DFT results

Within r²SCAN, Mg6VO8 [I4/mmm] is found to have a net magnetization of 0.07 Bohr magnetons per atom. Within PET-OMat-S (machine-learned potential), CuZr [Cmcm] is found to have a mean atomic volume of 17.5 Å³/atom. Within HSE06, LuCuO2 [R-3m] (at 1.5 GPa) is found to have a calculated smallest direct gap of 4.113 eV. Within revTPSS, Ge3Si11 [R3m] (+1% uniaxial strain along [0001], other dimensions held) is found to have an E(ε) − E(0) of 1.140 meV per atom and a σ (uniaxial, tension positive) of 1.806 GPa. Within GGA-PBEsol, Al5InN6 [P3m1] (remark: without LO-TO splitting) is found to have a highest optical phonon frequency at Γ of 838 cm^-1. RbAg2SbTe4 [I-42m] was studied in GGA-PBEsol, where its mean atomic volume equals 35.2 Å³/atom. Within GGA-PBEsol, bcc Mo is found to have a lattice parameter a of 3.129 Å, a density of 10.40 g cm⁻³ and an average nearest-neighbour interatomic distance of 2.710 Å. Experiment gives it a = 3.147 Å (bcc, 293 K) and a density of 10.24 g/cm³ (bcc, 293 K). Within LDA, MoZrPBr [Pmm2] (in the ZrMoPI lattice) is found to have an electronic DOS in a window of about ±0.2 eV centered on the Fermi energy of 0.378 states/eV per atom and a mean Fermi speed of 3.987 10⁵ m/s. Within GGA-PBEsol, novgorodovaite (CaCH2O3Cl) (remark: doubtful) is found to have a CBM effective mass of 3.57 mₑ. Within r²SCAN, anti-Ruddlesden-Popper Sr4Sb2O is found to have a direction-averaged hole mass m_h (harmonic mean) of 0.316 mₑ. B2 TaRu [Pm-3m] was studied in GGA-PBEsol, where its mean atomic volume equals 15.5 Å³/atom. Experimentally, TaRu (Pm-3m) has a volume of 16.19 Å³/atom (diffraction). TlW3O9 [P6mm] (-3.6% equibiaxial strain in (10-10)) was studied in PET-OMat-S (machine-learned potential), where its E(ε) − E(0) equals 54.78 meV per atom and its avg. in-plane stress (+ = tension) equals -17.75 GPa. MoTi3Si4 [Pmmm] was studied in r²SCAN, where its electronic DOS in a window of about ±0.2 eV centered on the Fermi energy equals 0.544 states/eV per atom. Within HSE03, a 2D sheet of Ge2PBr is found to have a calculated bandgap of 1.52 eV. rock-salt SnAs [Fm-3m] (sheared by +3.6% between the [110] and [001] axes) was studied in r²SCAN (remark: doubtful: the k-mesh, or the interpolation on it, may be too coarse), where its E(ε) − E(0) equals 3.341 meV per atom and its shearing stress (τ) equals 1.269 GPa. GeS [R3m] was studied in GW (G₀W₀@PBE), where its calculated smallest direct gap equals 0.643 eV. As measured, GeS (Pnma) has a smallest direct gap of 1.6 eV (single crystal, room-temperature absorption). Within PET-MAD-S 1.6 (machine-learned potential), Sn2Zn2Ti2Zr [Fmmm] is found to have a shear modulus (VRH average) of 61.17 GPa and a VRH-averaged elastic modulus E of 153.3 GPa. PbSrSi2O6 [P4/mmm] was studied in GGA-PBEsol (remark: doubtful: it includes the strain energy of another functional's geometry), where its formation energy from the elements equals -2.36 eV per atom. TaNiAl2 [I-4m2] (+3% uniaxial strain along [110]) was studied in LDA, where its electronic DOS in a window of about ±0.2 eV centered on the Fermi energy equals 0.749 states/eV per atom, its mean Fermi speed equals 3.115 10⁵ m/s and its E(ε) − E(0) equals 9.010 meV per atom. CuAu-ordered GaP0.5As0.5 ((001) biaxial strain, ε_∥ = +1%, ε_⊥ = 0) was studied in GGA-PBE (remark: doubtful), where its orientationally averaged electronic relative permittivity ε_r,∞ equals 13.76. In2ScGaO6 [R3] (-0.8% uniaxial strain along [11-20]) was studied in GGA-PBE, where its strain averaged over the two transverse directions equals 0.274 %. Within GGA-PBEsol, Al2GaN3 [P63mc] is found to have a mean atomic volume of 10.8 Å³/atom. Within PET-OMAD-S+D3(BJ) (machine-learned potential), LiSbS3 [R3c] is found to have a formation energy from the elements of -0.53 eV per atom. rock-salt LiBr (pressurized to 1 GPa) was studied in SevenNet-0 (machine-learned potential), where its mean atomic volume equals 20.2 Å³/atom. In the lab, LiBr (Fm-3m) at ambient pressure shows a volume of 20.81 Å³/atom (diffraction). Within vdW-DF-cx, PbSrO3 [Imma] (remark: doubtful) is found to have a direction-averaged hole mass m_h (harmonic mean) of 1.259 mₑ. Within MACE-MPA-0 (machine-learned potential), BiHgCs2Cl6 [P4/mmm] is found to have a mean atomic volume of 36.0 Å³/atom. Within PET-MAD-S 1.6 (machine-learned potential), Cd3SeTe2 [P3m1] (+1% uniaxial strain parallel to [1-100]) is found to have an E(ε) − E(0) of 0.316 meV per atom and a σ (uniaxial, tension positive) of 0.326 GPa. Within HSE06@PBE, MgCaGe [F-43m] ((111) biaxial strain, ε_∥ = -3%, ε_⊥ = 0) is found to have a calculated smallest direct gap of 1.648 eV. Within rev-vdW-DF2, AlGa3B2N6 [Cm] (pressurized to 2.5 GPa) is found to have a CBM effective mass of 0.30 mₑ. Within GGA-PBEsol, Sn2Sr [P6/mmm] (in the SrGa2 lattice) is found to have an electronic DOS in a window of about ±0.2 eV centered on the Fermi energy of 0.481 states/eV per atom, a C11 of 155.0 GPa, a C12 of 227.1 GPa, a C13 of 53.65 GPa, a C33 of 74.82 GPa and a C44 of 33.47 GPa. Within r²SCAN, CrCdSSe [R3m] is found to have an electronic DOS in a window of about ±0.4 eV centered on the Fermi energy of 0.312 states/eV per atom and a maximum spin magnetic moment on a single atom of 3.242 μ_B. Within PET-OMAD-S (machine-learned potential), AlIn4P2As3 [R3m] is found to have a mean atomic volume of 26.0 Å³/atom.